When Sn2GaTaO6 (P4/mmm) is calculated with PBEsol (remark: doubtful: it includes the strain energy of another functional's geometry), the formation energy is -2.0 eV per atom.

When LiBiNb2O6 (P4/mmm) is calculated with PBEsol (remark: doubtful: it includes the strain energy of another functional's geometry), the formation energy is -2.0 eV per atom.

We ran PET-OMAD-S (machine-learned potential) on W3Ag (P2/m) and found that its formation energy is 0.5 eV per atom.

We ran rev-vdW-DF2 on TaWTe4 (P-6m2, #187) and found that its formation energy is -0.2 eV per atom.

We ran r²SCAN on ScAlN2 (P4/mmm) and found that its formation energy is -1.6 eV per atom.

We ran rSCAN on Ta2W2Se5Te3 (P3m1, #156) (remark: doubtful: it includes the strain energy of another functional's geometry) and found that its formation energy is -0.6 eV per atom.

We ran AM05 on magnesium silicon arsenide (MgSiAs2) (Pna2_1, #33) (remark: doubtful: it includes the strain energy of another functional's geometry) and found that its formation energy is -0.3 eV per atom.

We ran PBEsol on InCuO (Cmme, #67) and found that its formation energy is -0.5 eV per atom.

When Mg3SnO (Pm-3m, #221) is calculated with MACE-MPA-0 (machine-learned potential), the formation energy is -1.1 eV per atom.

When TlNaI2 (P4/mmm, #123) is calculated with PBEsol, the formation energy is -1.0 eV per atom.

When copper monoselenide (CuSe) (P4/nmm, #129) is calculated with r2SCAN+D3(BJ), the formation energy is -0.1 eV per atom. In the lab, CuSe (P63/mmc) shows a formation enthalpy of -33.5 kJ/mol (powder, 298.15 K, EMF).

We ran PET-OMat-S (machine-learned potential) on Ni3Ag2Cu (P3m1, #156) and found that its formation energy is 0.2 eV per atom.